Computed values

(11-20) Mo2WC3 surface (space group P-6m2, no. 187), film 4.3 angstroms in thickness / PBE (remark: doubtful: it includes the strain energy of another functional's geometry) / surface energy γ 3.64 J m⁻²
(100) GeSc2Se2Te2 surface (space group Imm2, no. 44), film 5.6 angstroms in thickness / PBEsol / nearest-neighbor distance averaged over all atoms 2.608 Å / film thickness (nucleus to nucleus) 3.953 Å / shortest interatomic distance d_min 2.509 Å
clausthalite (PbSe), (110)-oriented surface, film 13.2 angstroms in thickness / HSE06 / theoretical bandgap 1.48 eV [experiment: bulk PbSe (Fm-3m): band gap 0.27 eV (powder, diffuse reflectance)]
CdHgZn3S5 (space group R3m), (11-20) surface, 7.8 Å film / PET-OMat-S (machine-learned potential) / surface energy γ 0.26 J m⁻²
(010) AlGa3P2As2 surface (space group Cm, no. 8), film 3.9 angstroms in thickness / r2SCAN / conduction band minimum below the vacuum level 3.67 eV
alpha-CoSO4, N(O) (1-fold site), 1/24 substitution / PBE / lattice parameter a 5.259 Å / cell length b 8.002 Å / lattice parameter c 6.610 Å / ⟨dNN⟩ at the dopant site 1.573 Å / relative change in volume per atom -0.393 %
Si3Ge2Sn (space group P3m1, no. 156), In(Sn), 1/4 substitution / PBEsol / mean density of states in a window of roughly ±0.4 eV centred on EF 0.116 states/eV per atom
ZrCdN2 (space group R-3m, no. 166), neutral Cu(i), 28-atom supercell, elemental reference states / r2SCAN+rVV10 (remark: doubtful: it includes the strain energy of another functional's geometry) / E_f 4.09 eV